Computed values

Crystal	Space group	System	Functional	Volume [Å³/atom]	measured
monoclinic C5GeSi6	Cm	-0.8% uniaxial strain along [001]	CHGNet 0.3.0 (machine-learned potential)	11.8	-
In4S3Te3	P2/m	-	PBE+D3(BJ)	26.3	-
NaAg3I4	P-43m	-	PBE+D3(BJ)	36.3	-
tetragonal AsIn3P2	I-4m2	+1.6% biaxial strain in the (100) plane	PET-OMat-S (machine-learned potential)	28.1	-
Cu2GaAlO4	P-3m1	-	DFT (PBEsol)	10.4	-
Ruddlesden–Popper O7Sr3V2	-	-	DFT (PBE)	12.7	-
monoclinic HfO6Sr2Zr	P21/c	+1.6% biaxial strain in the (001) plane	DFT (r2SCAN)	14.0	-
4H-Ge	P63/mmc	-	CHGNet 0.3.0 (machine-learned potential)	23.9	Ge (Fd-3m): volume = 22.63 Å³/atom (diffraction)
hexagonal Cl3LiNb	P63/mmc	-	revPBE	29.3	-
tetragonal CdHgSe2	P-4m2	+1% biaxial strain in the (001) plane	DFT (PBE)	30.4	-
trigonal AlAs3GaIn	P3m1	-	GFN1-xTB (tight binding)	23.9	-
HfWSbP	Imm2	-2.4% biaxial strain in the (001) plane	PET-MAD-S 1.6 (machine-learned potential)	18.4	-
Sr2ZrSnO6	P4/mmm	-	DFT (PBE)	14.4	-
WC-type niobium(III) nitride	-	+0.5% biaxial strain in the (0001) plane	DFT-LDA	10.6	unstrained NbN (P-6m2): volume = 10.44 Å³/atom (diffraction)
orthorhombic O4Sn3Zn	Pmm2	Pmm2 order with 35% unlike pairs	r²SCAN+D3(BJ)-ATM	17.2	-
orthorhombic Co3Fe2Ni2Pt	Pmmm	-1% biaxial strain in the (001) plane	CHGNet 0.3.0 (machine-learned potential)	11.6	-
monoclinic Ga3InSe4	Cm	-1.6% biaxial strain in the (100) plane	PET-MAD-S 1.6+D3(BJ) (machine-learned potential)	25.0	-
orthorhombic Ba2O9SrTi3	Amm2	-	DFT (PBEsol)	12.5	-
rhombohedral CdFeOS	R3m	-1% uniaxial strain along [0001]	DFT (PBEsol)	13.9	-
orthorhombic P3Ta2	Pnma	-	PET-OMAD-S (machine-learned potential)	15.5	-
hexagonal tungsten silicide	-	-	DFT-LDA	13.1	WSi2 (I4/mmm): volume = 13.48 Å³/atom (diffraction)
tetragonal perovskite barium metatitanate	-	+2.4% biaxial strain in the (100) plane	r²SCAN+D3(BJ)	13.2	unstrained BaTiO3 (P4mm): volume = 12.86 Å³/atom (diffraction)
orthorhombic Cu2NbS6Ta	Pmc21	-	DFT (PBE)	20.3	-
cubic Ge3Sn5	P-43m	-	DFT (r2SCAN)	30.4	-
monoclinic Ge4Ni3Pt	Pm	+1.5% biaxial strain in the (001) plane	PET-OMat-S (machine-learned potential)	14.7	-
monoclinic FeO6RuSb2	C2/m	at 10 GPa	DFT (PBE)	11.6	-
trigonal Ag2AlCo	P3m1	at 5 GPa	MACE-MPA-0 (machine-learned potential)	14.7	-
Mo3Sn	P63/mmc	-	SevenNet-0 (machine-learned potential)	17.2	-
wurtzite gallium(III) antimonide	-	-	PET-MAD-S 1.6+D3(BJ) (machine-learned potential)	28.4	-
Ni2GeSi	Pmc21	+3% biaxial strain in the (010) plane	DFT (PBEsol)	12.8	-
layered lithium cobalt dioxide	-	+1.5% uniaxial strain along [0001]	DFT (PBE)	8.3	unstrained LiCoO2 (R-3m): volume = 8.04 Å³/atom (298 K, diffraction)
Ba2CuTeSe6	I4/m	-	PET-OMat-S (machine-learned potential)	29.3	-